Calculated properties

Formula & Symmetry & Case & Method & Remark & Result & measured \\
\hline
ZnMn$_{2}$Te$_{4}$ (zinc manganese telluride) & Fd-3m & +0.8% biaxial strain parallel to (110) & DFT (PBE) & - & theoretical bandgap energy 0.00 eV & - \\
SnGeSi$_{4}$ & Imm2 & - & PET-MAD-S 1.6 (machine-learned potential) & without LO-TO splitting & highest-frequency Γ mode without LO–TO splitting 467 cm⁻¹ & - \\
TaMo5N6 & C2/m & at 4 GPa & DFT (PBE) & - & DOS near E$_{F}$ (about ±0.4 eV) 0.442 states/eV per atom & - \\
CaFeF4 & I4/mcm & - & DFT (PBEsol) & - & net magnetization 0.67 μB per atom & - \\
Li2MnFeO4 & P2 & -1.5% biaxial strain in the (001) plane & PET-OMat-S (machine-learned potential) & - & strain energy E$_{s}$ 2.750 meV atom⁻¹; direction-averaged in-plane stress σ$_{ip}$ (positive for tension) -3.213 GPa & - \\
PtCoGeSi & Pmc2$_{1}$ & - & DFT (PBE) & - & unit cell dimension a 3.476 Å; unit cell dimension b 6.131 Å; c-axis lattice parameter 5.373 Å; volumetric mass density 10.29 g/cm^3; average distance from each atom to its closest neighbor 2.334 Å; shortest Ge–neighbor distance in the first coordination shell 2.354 Å & - \\
NiAs-type titanium(II) sulfide & - & [11-20] axis strained uniaxially by -1.5% & vdW-DF-C09 & - & V/N 14.4 Å^3/atom & unstrained TiS (P63/mmc): volume = 15.18 Å³/atom (diffraction) \\
NiAs-type molybdenum mononitride & - & - & rev-vdW-DF2 & - & DOS near E$_{F}$ (about ±0.2 eV) 0.458 states/eV per atom; average Fermi velocity 7.044 10⁵ m/s & - \\
HfO$_{2}$ (hafnia) & Pca2$_{1}$ & -0.75% biaxial strain parallel to (001) & DFT (PBE) & - & distance from O to its farthest first-shell neighbor 2.240 Å; ε$_{⊥}$ (normal to the (001) plane) 0.444 % & - \\
Sb$_{4}$SSe$_{2}$Te$_{3}$ & Cm & +2% biaxial strain parallel to (001) & PBE+D3(BJ) & - & strain energy E$_{s}$ 4.230 meV atom⁻¹; direction-averaged in-plane stress σ$_{ip}$ (positive for tension) 1.167 GPa & - \\
PrMn$_{3}$As$_{2}$ (praseodymium manganese arsenide) & P6/mmm & - & DFT (PBE) & - & unit cell dimension a 5.444 Å; c-axis lattice parameter 3.833 Å & - \\
2H-tungsten diselenide & P6$_{3}$/mmc & -1.2% biaxial strain parallel to (0001) & HSE06@PBE & - & theoretical direct gap E$_{g}$,dir 2.358 eV & unstrained WSe2 (2H, P63/mmc): smallest direct gap = 1.71 eV (77 K, A exciton transition energy, exciton binding not added) \\
CrGe$_{2}$S$_{3}$ & Immm & - & r2SCAN+rVV10 & - & DOS near E$_{F}$ (about ±0.2 eV) 0.247 states/eV per atom; spin polarisation near the Fermi level 99.82 %; max. atomic spin moment m$_{s}$ 3.726 μB & - \\
Sr3ZrTi2O9 & P4/mmm & - & rigid-ion Morse (force field) & - & V/N 12.9 Å^3/atom & - \\
Si4GeC3 & P-43m & -1% biaxial strain in the (110) plane & DFT (PBE) & - & V/N 12.8 Å^3/atom & - \\
Co-Ag compound CoAg & R-3m & - & DFT (PBE) & - & V/N 14.6 Å^3/atom & - \\
3R-MoSSe & R3m & - & PBE+D3(BJ) & - & unit cell dimension a 3.215 Å; c-axis lattice parameter 18.37 Å; volumetric mass density 6.271 g/cm^3; average distance from each atom to its closest neighbor 2.443 Å; shortest Se–neighbor distance in the first coordination shell 2.524 Å; distance from Se to its farthest first-shell neighbor 2.524 Å & - \\
Ca$_{3}$BiVO$_{7}$ (calcium bismuth vanadium oxide) & I4mm & - & rSCAN & - & DOS near E$_{F}$ (about ±0.4 eV) 0.102 states/eV per atom; spin polarisation near the Fermi level 49.99 %; max. atomic spin moment m$_{s}$ 0.966 μB & - \\
Ni-Au-Sn compound Ni$_{3}$Au$_{3}$Sn$_{2}$ & R-3m & - & DFT (r2SCAN) & - & V/N 16.2 Å^3/atom & - \\
WGeSi & Cm & +3% uniaxial strain along [010], other dimensions held & DFT (LDA) & - & strain energy E$_{s}$ 16.56 meV atom⁻¹; uniaxial stress (tension positive) 12.48 GPa & - \\
CdSn$_{3}$S$_{4}$ (cadmium tin sulfide) & R-3m & - & DFT (r2SCAN) & - & V/N 23.4 Å^3/atom & - \\
Hg3S2Se & R3 & - & Stillinger-Weber (force field) & - & bulk modulus B$_{0}$ 62 GPa & - \\
Fe$_{2}$GaO$_{4}$ (iron gallium oxide) & Imma & +1% biaxial strain parallel to (100) & DFT (PBEsol) & - & distance from O to its farthest first-shell neighbor 2.043 Å; ε$_{⊥}$ (normal to the (100) plane) -1.102 % & - \\
Zr$_{2}$Fe$_{3}$Ge (zirconium iron germanide) & P6$_{3}$/mmc & - & DFT (LDA) & - & net magnetization 0.58 μB per atom & - \\
Ru (ruthenium metal) & - & -1.2% biaxial strain parallel to (11-20) & WC & - & DOS near E$_{F}$ (about ±0.2 eV) 0.788 states/eV per atom; average Fermi velocity 6.614 10⁵ m/s; strain energy E$_{s}$ 9.191 meV atom⁻¹; direction-averaged in-plane stress σ$_{ip}$ (positive for tension) -9.256 GPa & - \\
Y$_{2}$ScInN$_{4}$ (yttrium scandium indium nitride) & P2/m & - & DFT (PBEsol) & - & V/N 13.1 Å^3/atom & - \\
GeSi3 & Pmn21 & +1.5% biaxial strain in the (001) plane & HSE06@PBE & doubtful: the step to a band edge, which was taken from another method's bands, may not hold here & theoretical bandgap energy 0.81 eV & - \\
In-Ru-Sn compound InRuSn$_{4}$ & I4/mcm & - & SevenNet-l3i5 (machine-learned potential) & - & bulk modulus B$_{0}$ 55 GPa & - \\
TiNiSi$_{2}$ (titanium nickel silicide) & Pmn2$_{1}$ & - & DFT (PBEsol) & - & V/N 12.7 Å^3/atom & - \\
Pb$_{3}$SnTi$_{2}$O$_{9}$ (lead tin titanium oxide) & Cmmm & - & PET-OMat-S (machine-learned potential) & - & V/N 13.1 Å^3/atom & - \\
Ga7AlP3As5 & Pm & -2% biaxial strain in the (001) plane & DFT (PBEsol) & - & distance from Al to its farthest first-shell neighbor 2.413 Å; ε$_{⊥}$ (normal to the (001) plane) 0.972 % & - \\
Bi$_{3}$SbSe$_{6}$ & R-3m & - & GFN1-xTB (tight binding) & - & bulk modulus B$_{0}$ 30 GPa & - \\